[MACE-MPA-0 (machine-learned potential)] cesium lead iodide (space group Pm-3m), external pressure of 2 GPa: atomic volume = 47.7 Å³ per atom [lab value: CsPbI3 (Pnma) at ambient pressure: volume 44.39 Å³/atom (293 K, diffraction)]
[PBE+D3(BJ)] ordered WS1.75Te0.25 (space group Cm), -1.6% uniaxial deformation along [100]: atomic volume = 18.3 Å³ per atom
[optB88-vdW] rock-salt NaF (space group Fm-3m): atomic volume = 12.5 Å³ per atom [lab value: volume 12.49 Å³/atom (341 K, diffraction)]
[PET-OMat-S (machine-learned potential)] Cu2NiAl (space group F-43m): atomic volume = 12.0 Å³ per atom